Calculated properties

## Cs2Cd3Te4 (cesium cadmium telluride) (Ibam), after r2SCAN+rVV10 structural relaxation
G₀W₀@PBE results
theoretical E_g: 2.72 eV
measured: band gap = 2.45 eV (single crystal, direct, undoped)

## Ba3Tb2P4S16 (Pbcn), r2SCAN-optimized structure
r2SCANh results
remark: 4f levels left out
theoretical E_g: 3.36 eV

## Th3N4 (R-3m)
DFT-LDA results
lattice constant a: 3.838 Å
unit-cell parameter c: 26.653 Å
measured: a = 3.871, c = 27.385 Å (hR7)

## Cs2HgSe2 (cesium mercury selenide) (Pbam), after r2SCAN+rVV10 structural relaxation
B3LYP results
theoretical E_g: 3.21 eV
measured: optical gap = 3.0 eV (at an unstated temperature, by diffuse reflectance, on a powder)

## alpha-KHF2
RPBE results
highest Γ-point phonon frequency including LO-TO splitting: 1620 cm-1

## chalcopyrite-type ZnSiP2
MS2 results
lattice constant a: 5.367 Å
unit-cell parameter c: 10.437 Å
measured: a = 5.4, c = 10.44 Å

## rhombohedral GaF3, r2SCAN-optimized structure
G₀W₀@PBE results
theoretical direct band gap: 9.68 eV
measured: band gap = 9.8 eV

## BaSm2ZnO5 (barium samarium zinc oxide) (Pnma)
r2SCANh results
remark: of the electrons alone, at long wavelengths
index of refraction: 2.03
double refraction: 0.0244

## NdPO4 (P2_1/c)
r2SCAN+D4 results
formation energy from the elements: -3.31 eV atom⁻¹
measured: formation enthalpy = -1965 kJ/mol (monazite, powder, 298.15 K, high temperature drop solution calorimetry)

## cubic perovskite TlMnCl3 (Pm-3m)
optB86b-vdW results
remark: in its own antiferromagnetic order
magnetic moment: 0.00 μB per atom

## spinel MnFe2O4
BEEF-vdW results
bulk modulus B: 143 GPa
measured: bulk modulus = 185 GPa (spinel)

## SrBi2Nb2O9 (strontium bismuth niobium oxide) (Cmc2_1)
LAK results
lattice constant a: 25.197 Å
lattice parameter b: 5.637 Å
unit-cell parameter c: 5.694 Å
measured: a = 25, b = 5.506, c = 5.506 Å (diffraction, on the paper's own axes)

## akimotoite (MgSiO3) (R-3)
vdW-DF3-opt2 results
elastic modulus C33: 349 GPa
elastic modulus C44: 102 GPa
elastic modulus C66: 145 GPa
measured: C33 = 382 GPa (ilmenite, single crystal), C44 = 106 GPa (ilmenite, single crystal), C66 = 152 GPa (ilmenite, single crystal)

## NaClO3 (P2_13)
AM05 results
lattice constant a: 6.693 Å
measured: a = 6.55 Å (NaClO3 type)

## C15 NbCr2
PBE0 results
magnetic moment: 0.00 μB per atom

## BaTm2CuO5 (Pnma)
GGA-PBE results
cell volume per atom: 13.5 Å³/atom
measured: volume = 13.28 Å³/atom (diffraction)

## α-Al2O3 (R-3c)
BEEF-vdW results
longitudinal elastic wave velocity: 10.5 km s⁻¹
S-wave velocity V_S: 6.16 km s⁻¹
θ_Debye: 982 K
measured: longitudinal speed of sound = 11.1 km/s (sapphire, single crystal), transverse speed of sound = 6.37 km/s (α-corundum structure, polycrystal, bulk density 3.972 g/cm3), Debye temperature = 1038.1 K (α-Al2O3, 300 K, from elastic constants, Hill average of single-crystal constants, ultrasonic pulse)

## ErBiW2O9 (Pnma)
optB88-vdW results
formation energy from the elements: -2.57 eV atom⁻¹

## thio-LISICON Li4GeS4
vdW-DF-cx results
lattice constant a: 14.111 Å
lattice parameter b: 7.737 Å
unit-cell parameter c: 6.121 Å
measured: a = 14.034, b = 7.755, c = 6.15 Å (diffraction, on the paper's own axes)

## Hg3Se2Br2 (C2/m)
GGA-PBE results
lattice constant a: 19.018 Å
lattice parameter b: 9.674 Å
unit-cell parameter c: 9.788 Å
unit cell parameter beta: 90.54 degrees
measured: a = 17.529, b = 9.408, c = 9.775 Å (on the paper's own axes)

## α-MoSi2 (I4/mmm)
GGA-PBEsol results
cell volume per atom: 13.3 Å³/atom
measured: volume = 13.42 Å³/atom (diffraction)

## Ni3S2 (R32)
LAK results
longitudinal elastic wave velocity: 5.76 km s⁻¹
S-wave velocity V_S: 3.13 km s⁻¹
θ_Debye: 430 K

## Cs2CuNbSe4 (cesium copper niobium selenide) (Fddd)
HSE06 hybrid DFT results
cell volume per atom: 35.1 Å³/atom
measured: volume = 33.39 Å³/atom (293 K, diffraction)

## zinc-blende ZnTe, after r2SCAN+rVV10 structural relaxation
r2SCAN+rVV10 with independent particles and G0W0's gap, where absorption reaches 1 per μm results
theoretical optical bandgap (E_g^opt): 2.67 eV
measured: band gap = 2.39 eV (2 K)

## Ba2YTaO6 (barium yttrium tantalum oxide) (Fm-3m)
PBE0 results
electronic contribution to the dielectric constant: 4.03

## SrFe12O19 (P63/mmc)
r2SCAN+D3 results
remark: D3 may have made this false
theoretical E_g: 0.82 eV
measured: smallest direct gap = 1.7 eV

## LiMgVO4 (lithium magnesium vanadium oxide) (Cmcm)
HSE06 hybrid DFT results
remark: of the electrons alone, at long wavelengths
index of refraction: 1.81
double refraction: 0.0237

## Ru2Si3 (Pbcn)
PBE0 results
formation energy from the elements: -0.83 eV atom⁻¹

## Nb4AlC3 (niobium aluminum carbide) (P6_3/mmc)
RPBE results
cell volume per atom: 13.2 Å³/atom

## Ag2WO4 (silver tungsten oxide) (Pnn2)
BLYP results
formation energy from the elements: -1.40 eV atom⁻¹
measured: Ag2WO4 (phase not stated): formation enthalpy = -965.71 kJ/mol

## Pd-Al compound Pd2Al (Pnma)
BEEF-vdW results
cell volume per atom: 15.0 Å³/atom

## defect chalcopyrite ZnGa2S4, r2SCAN-optimized structure
G₀W₀@PBE results
theoretical E_g: 3.70 eV